[Vashishta (force field)] high quartz (silica), -3.6% [1-100] uniaxial strain: volume = 13.1 Å³/atom [lab value: unstrained SiO2 (P6222): volume 13.23 Å³/atom (diffraction)]
[MACE-MPA-0 (machine-learned potential)] RbO4I (F-43m), at 3 GPa: volume = 21.7 Å³/atom [lab value: RbO4I (I41/a) at ambient pressure: volume 19.04 Å³/atom (diffraction)]
[LDA] h-ScN (P63/mmc): volume = 12.9 Å³/atom [lab value: ScN (Fm-3m): volume 10.94 Å³/atom (diffraction)]
[EAM (force field)] FeMo2 (P-3m1), P-3m1 order with 42% unlike pairs: volume = 14.4 Å³/atom
[PET-OMAD-S (machine-learned potential)] ordered Ta0.25Nb0.75N (P-6m2), -1.5% [0001] uniaxial strain: volume = 10.6 Å³/atom
[optB88-vdW] ordered Ga0.8Al0.2As (R3m): volume = 24.0 Å³/atom
[GGA-PBE] HfCoNiSi2 (I-4m2), +3% uniaxial strain along [001]: volume = 13.6 Å³/atom
[SCAN] barium peroxide (BaO2) (Pnma): volume = 16.6 Å³/atom [lab value: BaO2 (I4/mmm): volume 16.33 Å³/atom (diffraction)]
[Stillinger-Weber (force field)] ordered Cd0.5Zn0.5Se (R3m): volume = 25.1 Å³/atom
[CHGNet 0.3.0 (machine-learned potential)] Ti5CN4 (Immm): volume = 9.7 Å³/atom
[GGA-PBE] ZnAl6SnN8 (Pm), -1.5% uniaxial strain along [010]: volume = 11.3 Å³/atom
[MS2] AlBAs2 (R3m): volume = 18.2 Å³/atom
[LDA] CsMgCl3 (R-3m): volume = 25.7 Å³/atom
[GGA-PBEsol] Zr2PtNi (Amm2), (001) plane strained biaxially by -0.75%: volume = 17.4 Å³/atom
[GGA-PBE] ordered Co2Si0.75Ge0.25 (Pm), (001) plane strained biaxially by +1.5%: volume = 11.1 Å³/atom
[rVV10] magnesium oxide (MgO) (P4/mmm): volume = 15.9 Å³/atom [lab value: MgO (Fm-3m): volume 9.34 Å³/atom (diffraction)]